Calculated properties

Measurements on AgInSe2 (I-42d) find a volume of 27.27 Å³/atom (diffraction). Calculations on CuAu-ordered AgInSe2 (P-4m2) with DFT (PBE) yield a volume of 29.1 Å^3/atom.
With DFT (PBEsol), we obtain for the (11-20) surface of ScBC (P63/mmc) (8.7 Å film) a work function of 3.51 eV.
With DFT (PBEsol), we obtain for Fe5Ni (Cmmm) a volume of 10.8 Å^3/atom.
When La (Fm-3m) is measured, the volume is 37.03 Å³/atom (diffraction). Calculations on fcc La with PET-OMat-S (machine-learned potential) yield a volume of 36.6 Å^3/atom.
With r²SCAN+D3(BJ), we obtain for Bi$_3$SbTe$_6$ (Cm, No. 8) a calculated VBM–CBM gap of 0.59 eV.
When Pb0.5Sr0.5TiO3 (alloy) is measured, the optical gap is 3.55 eV (film). With HSE06 hybrid DFT, we obtain for SrPbTi$_2$O$_6$ (Pmm2, No. 25) (remark: doubtful: the step to a band edge, which was taken from another method's bands, may not hold here) a calculated widest DOS gap near the Fermi level E$_F$ of 3.845 eV and a calculated highest occupied to lowest unoccupied eigenvalue gap of 3.845 eV.
Calculations on a 2D sheet of rhombohedral Sb$_2$Te$_3$ (R$\bar{3}$m, No. 166) (layer count 3) with MACE-MPA-0+D3(BJ) (machine-learned potential) yield an energy of cleavage of 0.51 J/m2.
With r2SCAN meta-GGA, we obtain for neutral antisite Ga on the Al sublattice in AlGa$_2$As$_3$ (Cm, No. 8) (periodic cell with 36 atoms) an average outward movement of the atoms coordinating the defect site of 0.002 Å and a greatest distance moved by any host atom of 0.004 Å.
As measured, AlAs (F-43m) has a formation enthalpy of -116.3 kJ/mol (298.15 K). Calculations on wurtzite AlAs (P63mc) with rSCAN (remark: doubtful: it includes the strain energy of another functional's geometry) yield an E$_f$ of -0.64 eV/atom.
With MACE-MPA-0 (machine-learned potential), we obtain for TiMoN (I4$_1$md, No. 109) a G$_{Hill}$ of 92.94 GPa, an E$_{VRH}$ of 246.3 GPa, a C$_{11}$ of 483.5 GPa, a C$_{12}$ of 164.0 GPa, a C$_{13}$ of 189.4 GPa and a C$_{33}$ of 223.6 GPa.
With DFT (PBE), we obtain for a (010)-oriented YSc$_2$In$_2$N$_5$ surface (Imm2, No. 44) (6.9 Å thick film) an EA of 2.83 eV.
With r²SCAN+D3(BJ), we obtain for ZrNBr (Pmmn) a calculated minimum direct energy gap of 2.218 eV.